DFT results

| crystal | space group | system | theory | remark | result | experiment |
|---|---|---|---|---|---|---|
| Ti₃VC₃N | Pm-3m | - | r2SCAN | - | net magnetic moment μ 0.00 μ_B/atom | - |
| Ba₇Hf₈S₂₃ | Pc | - | HSE06 | - | calculated band gap E_g 0.00 eV | - |
| Y₆Ni₂Sn | Immm | - | r2SCAN | - | modulus of rigidity 26 GPa; Young's modulus (Y) 68 GPa | - |
| SrSc₄Ru₂Sn | Cmcm | - | r2SCAN+rVV10 | - | specific surface energy of the easiest face in its most favourable termination 0.49 J m⁻²; electron work function for the energetically most favorable surface orientation and termination 2.17 eV | - |
| Nb3PdPt6Au2 | Cm | - | r2SCAN | - | net magnetic moment μ 0.00 μ_B/atom | - |
| ScNb₃Mo₂N₆(10-10) surface | P-6 | - | r2SCAN | - | surface energy γ 2.86 J m⁻² | - |
| BaAl₂As₂ | P2₁/c | - | r2SCAN | - | ΔE_f -0.86 eV atom⁻¹ | - |
| RhTi3Se6 | P-31m | (2-1-12) surface | r2SCAN | on (2−1−12), next to Rh | r²SCAN barrier height ΔE‡ for dissociating adsorbed H₂ 0.04 eV; energy of the H₂ dissociation transition state with the r2SCAN functional -0.40 eV; E_FS(H₂ dissociation, adjacent fragments, r²SCAN) -0.68 eV | - |
| GeS2 | P-3m1 | - | QSGW with the vertex | - | quasiparticle band gap from QSGW including vertex corrections 1.93 eV; minimum direct band gap from QSGW with vertex corrections 2.42 eV | GeS2 (phase not stated): band gap = 3.4 eV |
| Os₃B₄(10-11) surface | P6₃/mmc | - | r2SCAN | - | surface energy γ 3.06 J m⁻² | - |
| MgNi₂Ge(101) surface | Pnma | NM calculation | r2SCAN | - | E_vac − E_F 3.84 eV | - |
| cesium aluminate (CsAlO₂) | Fd-3m | - | r2SCAN+rVV10 | - | ρ 4.80 g/cm³; E_compound − E_competing phases -167 meV atom⁻¹; atomisation energy per atom 5.39 eV atom⁻¹ | - |
| CuAlGe₂N₄ | Pc | - | DD-r2SCANH with spin-orbit coupling | - | calculated band gap E_g 2.70 eV | - |
| LaTh₃Al₈ | P6/mmm | - | r2SCAN | - | net magnetic moment μ 0.00 μ_B/atom | - |
| CaBe2Ge2-type ThCo₂P₂ | - | - | r2SCAN | the magnetic order is undecided | maximum on-site magnetic moment 0.91 μB; spontaneous magnetization 0.00 T; Fermi-level spin polarization magnitude 0.00 %; E(lowest non-FM order) − E(FM) -1 meV per magnetic atom | - |
| NaMo₈In | P4/nmm | - | r2SCAN+rVV10 | - | average volume per atom 17.5 Å³ per atom | - |
| K2Sn2O3 | Pmmn | - | r2SCAN+rVV10 | - | average volume per atom 20.4 Å³ per atom | K2Sn2O3 (R-3m): volume = 21.28 Å³/atom (diffraction) |
| BiNi2Re2SbO14 | P3 | - | r2SCAN+U+rVV10 | - | net magnetic moment μ 0.00 μ_B/atom | - |
| SnGe9 | I-4 | (112) surface | r2SCAN+rVV10 | - | surface energy γ 1.25 J m⁻² | - |
| CuTaS₃ | Pnma | - | r2SCAN | - | B_0 49 GPa | - |
| ScInAl₂O₆(100) surface | P2₁/m | - | the study of adsorption in HSE06+D4 (starting from r2SCAN's structures) | - | F adsorption energy (HSE06+D4) 2.71 eV | - |
| Ta₂V₃Si | P6₃/mmc | - | r2SCAN | - | average volume per atom 14.6 Å³ per atom | - |
| NaCuTe | P2₁3 | - | r2SCAN+rVV10 | - | average volume per atom 25.9 Å³ per atom | NaCuTe (P4/nmm): volume = 22.73 Å³/atom (diffraction) |
| HfWN2 | P63/mmc | - | r2SCAN | - | average volume per atom 10.8 Å³ per atom | - |